Simulation summary

[vdW-DF] (100)-oriented ordered In0.4Al0.6P0.4As0.6 surface in C2, t_film = 4.5 Å: EA = 4.4 eV
[r2SCAN+SOC] (001)-oriented NaCl-type uranium monoarsenide surface, t_film = 11.4 Å: DOS within ~0.2 eV of E_F = 1.623 states/eV per atom, largest local spin magnetic moment μ_spin = 2.343 Bohr magnetons, magnitude of the largest atomic orbital magnetic moment = 1.849 Bohr magnetons
[r2SCAN] ordered Ba1.5Sr0.5HfSe4 in Pm (remark: doubtful: the cell and its end members may not have kept one structure): energy relative to the composition-weighted average of Ba2HfSe4 and Sr2HfSe4 in their P21/m forms = 0.163 meV per atom
[HSE06] Cd4ZnSe2Te3 in Imm2, (010) surface, 8.8 Å film: theoretical electronic band gap = 2.1 eV
[PBEsol] Cu3Nb2O8 in P-1 (remark: not the ground state; doubtful: the moment doesn't fit the electron count, so bands are partly filled on this k-mesh): DOS within ~0.4 eV of E_F = 0.296 states/eV per atom, spin polarization around the Fermi energy = -8.30 %, largest local spin magnetic moment μ_spin = 0.541 Bohr magnetons; vs experiment: ordered moment = 0.89 μB (triclinic, polar helicoidal magnetic phase, powder, for Cu, 1.6 K)
[PBEsol] Sr2MgCu3As4 in P-4m2, neutral vacancy on the As sublattice (site 1 of 3), 40-atom simulation cell, with respect to the elemental phases: E_f = 0.9 eV
[r2SCAN+SOC] (0001)-oriented Rh2Cu2Zn3 surface in R-3m, t_film = 12.0 Å: DOS within ~0.2 eV of E_F = 0.488 states/eV per atom
[GAM] C11b Ti2Pd, Pt dopant on a Ti site, 1 in every 18 substituted: DOS within ~0.4 eV of E_F = 0.937 states/eV per atom
[r2SCAN] Sr2Au2Bi in Cmmm: enthalpy of formation = -0.9 eV atom⁻¹
[HSE06] Pb3SeTe2 in Pmmn, (010) surface, 12.7 Å film: theoretical E_g^dir = 1.489 eV
[PBEsol] A15 V3Co, Cr dopant on a vanadium site, 1 in every 24 substituted: ΔE_sub = 0.3 eV
[PBEsol] Y5Cu4Al in P4/mmm: enthalpy of formation = -0.3 eV atom⁻¹
[HSE06] Y2Pd4Ga3Ge in P-4m2, neutral Y on the Pd site (site 1 of 3), calculated in a cell of 30 atoms: DOS within ~0.4 eV of E_F = 0.391 states/eV per atom
[r2SCAN] (11-20)-oriented SrIr2CuGa4 surface in R-3m, t_film = 6.3 Å: electron work function = 4.1 eV
[HISS+SOC] YScAu2Ga2, (11-20)-oriented slab, thickness of about 9 Å, with substitution of the outermost Au by Cu: theoretical electronic band gap = 0.0 eV
[HSE06] (110)-oriented ordered HgS0.5Se0.5 surface in I-42d, t_film = 8.5 Å: theoretical electronic band gap = 1.4 eV
[r2SCAN+rVV10] GeBi4Se7 in P-3m1, Pb substituting for Bi (site 2 of 2), 1 in 12: ΔE_sub = 0.3 eV
[HSE06] Nb5WC3 in P3m1, Cr dopant on a W site, 1 in every 4 substituted: ΔE_sub = 1.7 eV
[PBEsol] PtCu2Al in C2/m: lowest zone-center optical phonon frequency (negative if imaginary) = 65.74 cm⁻¹
[PET-MAD-S 1.6 (machine-learned potential)] Cd4Zn2Se5Te in Cm: K_0 = 49 GPa
[r2SCAN] Nb2W6Mo3 in C2/m, (110) surface, 13.2 Å film: electron work function = 4.4 eV
[r2SCAN] Sr3Pd2Ge4 in C2/m: DOS within ~0.2 eV of E_F = 0.389 states/eV per atom
[PBEsol] Hf2PtSi2 in P4/mbm, (100) surface, 6.3 Å film: valence band maximum below the vacuum level = 4.0 eV
[LDA] (010)-oriented Sc5GaN6 surface in C2/m, t_film = 4.7 Å: electron work function = 3.7 eV